compound, space group, case, functional, remark, V/N [Å^3/atom], measured
Sn3Ni12Sb, Pmm2, -, MACE-MPA-0 (machine-learned potential), -, 12.9, -
KBiO2, R-3m, at 5 GPa, GGA-PBEsol, -, 16.5, KBiO2 (C2/c) at ambient pressure: volume 18.92 Å³/atom (diffraction)
CdHgSTe, R3m, -, GGA-PBE, -, 31.4, -
TaLa2SbO8, Cm, -1% equibiaxial strain in (010), GGA-PBEsol, -, 13.3, -
1T-TiSe2, -, -, PBE+D3(BJ), -, 20.5, volume 21.60 Å³/atom (diffraction)
TiHfSr2O6, I4/m, +0.75% equibiaxial strain in (001), GGA-PBE, -, 13.2, -
InBN2, R3, at a pressure of 10 GPa, PBE+D3(BJ), -, 11.2, -
Si8C7Ge, Pm, +2.4% uniaxial strain along [001], r²SCAN, -, 11.6, -
Au2Th, P6/mmm, at a pressure of 3 GPa, MACE-MPA-0 (machine-learned potential), -, 22.4, Au2Th (P6/mmm) at ambient pressure: volume 22.25 Å³/atom (diffraction)
corundum-type In2O3, R-3c, -1% biaxial strain in the (0001) plane, PET-OMat-S (machine-learned potential), -, 13.2, unstrained In2O3 (R-3c): volume 12.61 Å³/atom (diffraction)
NbSiC2, P63mc, -, rVV10, -, 12.7, -
tetragonal TiPbO3, -, -, LDA, -, 12.1, "volume 12.62 Å³/atom (298 K, diffraction)"
In3Sb, Pmm2, -1.2% equibiaxial strain in (100), PET-OMAD-S (machine-learned potential), doubtful: it relaxed to a cell whose proportions differ from the given one's by over 8%, 25.9, -
PbB2GeO6, R-3, +1.5% equibiaxial strain in (0001), SevenNet-0 (machine-learned potential), -, 11.5, -
Ni2PdPtSi4, Pm, -2.4% equibiaxial strain in (010), PET-OMat-S (machine-learned potential), -, 13.5, -
Pd2BaCSe, P4mm, +1% equibiaxial strain in (100), PET-MAD-S 1.6 (machine-learned potential), -, 19.9, -
ZrSiS, P4/nmm, +0.8% biaxial strain in the (110) plane, r²SCAN, -, 17.3, unstrained ZrSiS (P4/nmm): volume 16.86 Å³/atom (diffraction)
ordered Ta0.5Nb0.5N, Imm2, -, SevenNet-l3i5 (machine-learned potential), -, 11.0, -
Ti2CSe2, I4/mmm, -, r2SCAN+rVV10, -, 19.4, -
BiFeZr2Te2, P-4m2, -3% equibiaxial strain in (001), GGA-PBEsol, -, 21.5, -
InAg2, P63/mmc, -, rev-vdW-DF2, -, 19.1, -
PbCa2O4, Pbam, -, MACE-MPA-0 (machine-learned potential), -, 14.3, volume 13.73 Å³/atom (diffraction)
Ga9NiMg3Si5, P-62m, -, GGA-PBE, -, 17.5, -
SnHfO4, Cmmm, at a pressure of 8 GPa, GGA-PBEsol, -, 11.9, -
Ge2Sb2SeTe4, Cm, -, MACE-MPA-0 (machine-learned potential), -, 31.6, -
ordered Ge1.5Si1.5N4, P-6, -, PET-OMAD-S+D3(BJ) (machine-learned potential), -, 11.2, -
Co2FeMn, P4mm, -1% axial strain in the [100] direction, WC, doubtful, 10.4, -
YSc2InN4, R-3m, -2.4% uniaxial strain along [0001], PET-MAD-S 1.6+D3(BJ) (machine-learned potential), -, 12.1, -
SnW3S5Se3, P3m1, -4.5% axial strain in the [11-20] direction, PBE+D3(BJ), -, 18.9, -
1T-PtS2, P-3m1, -2.4% equibiaxial strain in (0001), rev-vdW-DF2, -, 18.3, unstrained PtS2 (P-3m1): volume 18.26 Å³/atom (diffraction)
marcasite-type OsP2, Pnnm, -2% uniaxial strain along [100], r²SCAN, -, 14.7, unstrained OsP2 (Pnnm): volume 14.64 Å³/atom (diffraction)
ordered Na0.75Li0.25S, P3m1, +2% equibiaxial strain in (0001), PBEsol+D3(BJ), -, 19.9, -